Computed values

NiGe2SeTe2 (space group I4/mmm) / PET-OMat-S (machine-learned potential) (remark: not the ground state; without LO-TO splitting) / highest zone-center phonon frequency 199 cm⁻¹
ZnCu3Ni4 (space group I4/mmm), ε_biax = -0.8% in the (100) plane / MACE-MPA-0 (machine-learned potential) / energy relative to the unstrained cell 1.476 meV/atom / mean in-plane stress, positive in tension -2.597 GPa
Al4Zr5 (space group P63/mcm) / DFT-HSE06 / theoretical band gap 0.00 eV
monoclinic niobium(IV) telluride (space group C2/m), ε_biax = -0.5% in the (100) plane / DFT-r2SCAN / volume 27.4 Å³ per atom [experimental value: unstrained NbTe2 (C2/m): volume 26.20 Å³/atom (diffraction)]
W2SSe2Te (space group P3m1), -0.8% biaxial strain in the (0001) plane / evGW0@r2SCAN / theoretical smallest direct gap 1.582 eV
InAl2B2As5 (space group P1), P1 order with 63% unlike pairs / DFT-HSE06 / density 4.781 g/cm³ / mean distance to the nearest neighbour 2.214 Å / lattice constant a 6.597 Å / lattice constant b 6.605 Å / lattice constant c 10.12 Å
AlPdTi (space group P63/mmc) / DFT-HSE06 / theoretical band gap 0.00 eV
hexagonal tungsten monocarbide / HISS / bulk modulus 451 GPa [experimental value: bulk modulus 384 GPa (WC-type (Bh), given as compressive modulus)]
Ag3Co3W2 (space group Amm2) / EAM (force field) / lowest optical phonon at the zone centre (negative if imaginary) -116.8 cm⁻¹
Ir7Cr (space group Fm-3m), ε_biax = +3% in the (111) plane / PBEsol+DMFT / theoretical band gap 0.00 eV
BaRu2Sb2 (space group I4/mmm) / DFT (LDA) / density of states within about 0.2 eV of the Fermi level 0.376 states/eV per atom
GaHgSSe (space group P63mc), in the InGaSSe lattice / rev-vdW-DF2 / theoretical band gap 0.00 eV
LiRuO3 (space group P21/c) / DFT-PBEsol / density 3.557 g/cm³ / mean distance to the nearest neighbour 1.815 Å / lattice constant a 5.693 Å / lattice constant b 5.428 Å / lattice constant c 10.66 Å / β of the conventional cell 117.8 °
diindium trisulfide (In2S3) (space group Cc) / DFT-HSE06 / shortest distance from S to its first shell of neighbours 2.442 Å / longest distance from S to its first shell of neighbours 2.748 Å
NiMg2SrF8 (space group P2/m), ↑↑↓ spin order / DFT-PBEsol / largest spin moment on one atom 1.653 μB / energy relative to the parallel start -0.880 meV per Ni atom
ZnSnPbSe3 (space group P3m1) / TASK / theoretical band gap 1.51 eV